Formula & Space group & Case & Theory & Result & lab value \\
\hline
CoNi$_2$GeAl$_2$ & P4mm & +2.4% uniaxial deformation along [110], cell otherwise fixed & PET-OMat-S (machine-learned potential) & energy relative to the unstrained cell 4.906 meV/atom; uniaxial stress, positive in tension 5.234 GPa & - \\
CaZn4Cu & Cmmm & +0.75% biaxial strain in the (001) plane & GGA-PBEsol & lattice constant a 5.307 Å; lattice constant b 9.043 Å; lattice constant c 4.123 Å; density 6.129 g/cm³; mean distance to the nearest neighbour 2.620 Å; shortest distance from Ca to its first shell of neighbours 3.015 Å & - \\
HgMn$_5$Se$_2$Te$_4$ & P3m1 & - & GGA-PBEsol & magnetic moment 2.05 μB/atom & - \\
tantala (Ta$_2$O$_5$) & Cmmm & -1.2% equibiaxial strain in (010) & PBE0@PBE & computed smallest direct gap 5.356 eV & unstrained Ta2O5 (Amm2): band gap 4.0 eV (powder, diffuse reflectance) \\
Li$_3$Ge$_2$ & P4/mbm & - & GGA-PBE & formation energy -0.26 eV/atom & - \\
In2SeS & - & sheet, +4% uniaxial strain in its plane, at right angles to a shortest lattice vector & PBE0@PBE & computed smallest direct gap 3.031 eV & - \\
Al2B2N3Sb & P3m1 & at 5 GPa & PET-OMAD-S (machine-learned potential) & volume 10.8 Å³/atom & - \\
Th$_3$B$_2$C$_3$ & P2/m & +2% uniaxial deformation along [001], cell otherwise fixed & r²SCAN & mean distance to the nearest neighbour 2.079 Å; shortest distance from Th to its first shell of neighbours 2.571 Å; longest distance from Th to its first shell of neighbours 3.110 Å & - \\
monoclinic KO3Cl & P21/m & - & MACE-MPA-0 (machine-learned potential) & volume 19.1 Å³/atom & volume 17.05 Å³/atom (diffraction) \\
W$_2$MoO$_9$ & P-3m1 & +1.6% uniaxial deformation along [0001], cell otherwise fixed & GGA-PBE & computed smallest direct gap 0.448 eV & - \\
Zr3CN2 & C2/m & C2/m order with 50% unlike pairs & r²SCAN & density of states within about 0.4 eV of the Fermi level 0.266 states/eV per atom & - \\
B2 PdIn & - & pressurized to 2.5 GPa & rSCAN & volume 17.2 Å³/atom & - \\